First-principles data

L12 TiIr3 in #221, -1% biaxial strain parallel to (111) / MS2 / DOS near E_F (about ±0.2 eV) 0.630 states/eV per atom / average Fermi velocity 4.965 10⁵ m/s / strain-induced change in total energy 7.870 meV/atom / average in-plane stress (tensile positive) -7.891 GPa
CsC2 in #139 / DFT (PBEsol) / basal-plane resistivity scaling figure of merit (ρ_0λ) 1119 10⁻¹⁶ Ω m² / out-of-plane (c-axis) ρλ product 7.554 10⁻¹⁶ Ω m²
ScRhGa5 in #123 / r2SCAN meta-GGA / enthalpy of formation -0.59 eV atom⁻¹
In2Ga2AsP2Sb in #3, under 2 GPa pressure / HLE16 / calculated energy gap 0.53 eV
MgZnPb2As4 in #82, under uniaxial strain of -1.2% in the [100] direction / DFT (PBEsol) / minimum optical phonon frequency ω_min at the Γ point (imaginary modes negative) 42.41 cm-1
GaIn4As5 in #8 / r2SCAN+SOC (remark: doubtful: it includes the strain energy of another functional's geometry) / enthalpy of formation -0.40 eV atom⁻¹
ScHfP2 in R-3m / DFT (PBEsol) / enthalpy of formation -1.48 eV atom⁻¹
AuAlS2 in I4/mcm / DFT-LDA / DOS near E_F (about ±0.2 eV) 0.187 states/eV per atom
CaZn5Te6 in #162 / r2SCAN meta-GGA (remark: doubtful: the cell and its end members may not have kept one structure) / energy relative to the composition-weighted average of CaTe and ZnTe in their P63/mmc forms 43.42 meV/atom
GeInSbSe in #156 / BEEF-vdW / enthalpy of formation -0.22 eV atom⁻¹
BaPt in #166 / DFT (PBEsol) / cell volume per atom 36.3 Å³ per atom [observed: BaPt (P63/mmc): volume 30.01 Å³/atom (293 K, diffraction)]
BaLaNO in #160 / PBEsol+D4 / effective mass of electrons 0.77 mₑ
ZnCN2 in I-4m2 / r2SCAN-L / cell volume per atom 13.1 Å³ per atom [observed: ZnCN2 (I-42d): volume 13.16 Å³/atom (293 K, diffraction)]
TiIn in P4/mmm, on the lattice of MnIn / DFT (PBEsol) / DOS near E_F (about ±0.2 eV) 0.718 states/eV per atom / average Fermi velocity 3.954 10⁵ m/s
B11 TiCu, -1.2% biaxial strain parallel to (100) / HSE06 hybrid DFT / minimum optical phonon frequency ω_min at the Γ point (imaginary modes negative) 183.8 cm-1
selenium in #63 / DFT-LDA / cell volume per atom 26.6 Å³ per atom [observed: Se (P21/c): volume 28.47 Å³/atom (173 K, diffraction)]
CaLaPt4 in #71 / r2SCAN+SOC / calculated energy gap 0.00 eV
Ta3Nb3Pt2 in #155 / r2SCAN meta-GGA (remark: doubtful) / phonon-limited in-plane resistivity ρ_ab at room temperature 233.5 uOhm cm / phonon-limited electrical resistivity ρ_c at room temperature 203.7 uOhm cm / electron-phonon interaction constant lambda 1.143 / conduction-electron mean free path at room temperature 1.130 nm
Mg3Zn2Se5 in C2/m / MS0 / cell volume per atom 19.8 Å³ per atom
BaZnOSe in #63 / r2SCAN meta-GGA / directional harmonic mean hole mass ⟨1/m_h*⟩⁻¹ 0.617 mₑ
EuCu2Sn2 in #12, constrained to the CaCu2Sn2 lattice / MGGAC / magnetic moment per atom 1.38 μB per atom
In2B3As2Sb3 in #160 / HSE06 hybrid DFT / DOS near E_F (about ±0.2 eV) 0.152 states/eV per atom
MgNi5 in #65 / DFT (PBEsol) / cell volume per atom 11.2 Å³ per atom
NbCrN in #129, +1.5% shear, axes [100] and [001] / DFT (PBEsol) / minimum optical phonon frequency ω_min at the Γ point (imaginary modes negative) 138.7 cm-1
Hf2P2TeSe in Imm2 / PET-OMat-S (machine-learned potential) / enthalpy of formation -0.90 eV atom⁻¹
SrLaAuS3 in Cmcm / r2SCAN meta-GGA / cell volume per atom 24.7 Å³ per atom
Pb2SiC3 in #156 / rev-vdW-DF2 / calculated energy gap 0.00 eV
InAl2As3 in Imm2, -3.6% biaxial strain in the (001) plane, other dimensions held / r2SCAN meta-GGA / mean nearest-neighbour distance 2.423 Å / shortest As nearest-neighbour distance 2.391 Å / longest As bond length in the first coordination shell 2.582 Å
Cd3In2GaP3Se3 in Cm, -0.8% biaxial strain in the (010) plane / HSE06 hybrid DFT / cell volume per atom 25.9 Å³ per atom
Ba5Mg in P4/mmm / DFT (PBEsol) (remark: doubtful) / phonon-limited in-plane resistivity ρ_ab at room temperature 104.0 uOhm cm / phonon-limited electrical resistivity ρ_c at room temperature 261.0 uOhm cm / electron-phonon interaction constant lambda 0.536 / conduction-electron mean free path at room temperature 2.282 nm
Ta2MoPt in #225 / HSE06 hybrid DFT / cell volume per atom 16.5 Å³ per atom
Sc4Ta4Sn3Ge in #107 / r2SCAN meta-GGA / DOS near E_F (about ±0.4 eV) 0.703 states/eV per atom